At the DFT-r2SCAN level, Hf4AuZn (Cmmm) shows a formation energy of -0.33 eV/atom.

At the DFT-r2SCAN level, Ga$_{3}$Fe$_{2}$Ti$_{3}$ (P-62m) shows a volume of 14.2 Å³/atom.

At the DFT-r2SCAN level, ordered Mg$_{0.6}$Zn$_{0.4}$O (R-3m) (-1.6% (0001) biaxial strain) shows a mean lattice thermal conductivity at 300 K of 13.14 W/(m K), a lattice thermal conductivity across the c axis at 300 K of 15.45 W/(m K), a lattice thermal conductivity along the c axis at 300 K of 8.530 W/(m K) and a mean lattice thermal conductivity at 300 K with a single isotope of each element of 13.64 W/(m K).

According to optB88-vdW, ordered Al$_{0.8}$Ga$_{0.2}$As (Imm2) (remark: doubtful) has a mean electron effective mass of 0.33 m_e.

At the GAM level, LaSnO (P4/nmm) shows a formation energy of -1.91 eV/atom.

According to DFT-HSE06, K$_{2}$TeO$_{4}$ (I4/mmm) has a calculated band gap of 2.98 eV.

At the DFT-r2SCAN level, Fe$_{4}$ZrMg (F-43m) shows a net magnetic moment of 1.31 μB/atom.

At the DFT-HSE06 level, NbTi$_{3}$C$_{4}$ (R-3m) shows a volume of 10.3 Å³/atom.

According to DFT-r2SCAN, Al$_{4}$AgNi$_{2}$Rh (P4/mmm) has a formation energy of -0.56 eV/atom.

At the r²SCAN+rVV10+SOC level, ZnPb$_{4}$S$_{5}$ (I4) shows a volume of 24.5 Å³/atom.

According to DFT (LDA), GePTe$_{3}$ (R-3) (-1.5% (0001) biaxial strain) has a volume of 27.1 Å³/atom.

At the PET-OMat-S (machine-learned potential) level, GaIr$_{2}$Ti (I4/mmm) shows a lowest optical phonon at the zone centre (negative if imaginary) of 105.8 cm⁻¹.

At the DFT-r2SCAN level, Cd$_{2}$MgBeTe$_{4}$ (P-42m) (-0.8% (001) biaxial strain) shows a volume of 31.2 Å³/atom.

At the DFT-PBEsol level, ScAuCs$_{2}$H$_{6}$ (Cm) shows a density of 3.964 g/cm³, a mean distance to the nearest neighbour of 2.036 Å, a lattice constant a of 8.791 Å, a lattice constant b of 11.43 Å, a lattice constant c of 5.425 Å and a β of the conventional cell of 127.9 °.

At the vdW-DF3-opt1 level, MgHf3As4 (Pm-3m) shows a Poisson's ratio (Hill average) of 0.257, a longitudinal speed of sound in a polycrystal of 4.778 km/s, a transverse speed of sound in a polycrystal of 2.734 km/s and an elastic Debye temperature of 335.1 K.

At the PET-OMat-S (machine-learned potential) level, ThSi2-type YSi2 (I41/amd) (+1.5% biaxial strain in the (001) plane, other dimensions held) shows a lowest optical phonon at the zone centre (negative if imaginary) of 91.67 cm⁻¹.

According to DFT-r2SCAN, ordered Ga$_{0.25}$Al$_{0.25}$In$_{0.5}$Sb (Cm) has a hole mass (harmonic mean over directions) of 0.072 m_e.

At the mBEEF level, WRu3N4 (Pmm2) (remark: doubtful: it includes the strain energy of another functional's geometry) shows a formation energy of 0.41 eV/atom.

At the DFT-PBEsol level, ordered Sc$_{0.2}$Ga$_{0.2}$Al$_{0.6}$N (Imm2) shows a mean electron effective mass of 0.49 m_e.

According to DFT-PBEsol, ordered Hf$_{0.75}$Ti$_{0.25}$O$_{2}$ (C2/m) (-2.4% equibiaxial strain in (001), other strain components zero) has an energy relative to the unstrained cell of 22.82 meV/atom and a mean in-plane stress, positive in tension of -12.93 GPa.

At the DFT-PBEsol level, Ca$_{2}$SrI$_{6}$ (P-6) shows a mean electronic relative permittivity of 5.234, a long-wavelength refractive index (mean over directions) of 2.288 and a birefringence (extraordinary less ordinary index) of -0.033.

At the DFT-r2SCAN level, Mo$_{2}$Si$_{3}$C$_{5}$ (R3m) (+1% (0001) biaxial strain) shows a volume of 11.4 Å³/atom.

Measurements on Ba2AlInO5 (P63/mmc) find a volume of 15.78 Å³/atom (diffraction). According to DFT-PBEsol, Ba2AlInO5 (Fmm2) has a volume of 15.3 Å³/atom.

At the DFT-PBEsol level, In$_{5}$AuS$_{4}$Se$_{4}$ (P-42m) shows a volume of 26.2 Å³/atom.